Crystal; Space group; System; experiment; Functional; Calculated bandgap energy [eV]
MgGe2TiO5; P3m1, No. 156; external pressure of 0.5 GPa; -; rVV10; 0.17
Y3GeF5; P-62m, No. 189; -; -; HSE06@PBE; 0.74
SnGeSeTe; -; free-standing 2D crystal; -; LDA; 0.48
ordered Mg0.5Zn0.5O; Ima2, No. 46; -; Mg0.5Zn0.5O (alloy): band gap 4.5 eV (film); PBEsol; 1.74
CdSn2ZnO4; Imm2; at 3 GPa; -; MS2; 0.48
YScInN3; P3m1, No. 156; -; -; HSE06; 2.26
ordered Hg0.5Zn0.5Se; P3m1, No. 156; -; -; PBE+D3; 0.18
CaTiO2Te; P4/mmm; -; -; GW (G0W0@PBE); 1.30
Sn3Si; P3m1; -; -; r2SCAN; 0.00
diantimony trisulfide; -; free-standing 2D crystal; -; HSE06; 2.07
Ca3CTe; Pm-3m; -2.25% uniaxial strain along [001], other dimensions held; -; PBE0; 0.00
2H-carborundum; P63mc, No. 186; -; band gap 3.2 eV (2H); GW (G0W0@PBE); 3.07
Si2CO6; C2, No. 5; uniaxially strained by +2% along [010], zero transverse strain; -; PBE; 5.97
AgCd2GaO4; P2/m, No. 10; -; -; mBJ; 0.63
dirubidium tungstate; C2/m, No. 12; (001) plane strained biaxially by +2.25%, remaining dimensions unchanged; -; PBEsol; 4.49
SrAgBi; P63/mmc, No. 194; -; -; PBE; 0.00
InGaPAs; P3m1, No. 156; external pressure of 2 GPa; -; r2SCAN+D3(BJ); 0.42
silicon(IV) oxide; P6222, No. 180; uniaxial [0001] strain of +1%; unstrained SiO2 (amorphous, fused silica): band gap 9.0 eV (298 K); HSE06; 7.49
Ba2BiTaO6; I4/m; -; Ba2BiTaO6 (R-3): band gap 3.2 eV (film, 40 nm, optical absorption); BLYP; 2.69
K2LiAs; P63/mmc, No. 194; -; -; HSE06@PBE; 1.09
In2Ga3AsN4; P1, No. 1; uniaxially strained by +2.4% along [001], zero transverse strain; -; HSE06@PBE; 1.01
lead metastannate; Amm2, No. 38; -; PbSnO3 (Fd-3m): band gap 2.8 eV (powder, UV-vis diffuse reflectance); PBE0; 3.05
TaNbO5; P21/m, No. 11; -1.5% (001) biaxial strain; -; PBE0@PBE; 4.58
TaOS; Cmmm, No. 65; fixed TaOSe cell; -; PBEsol; 0.00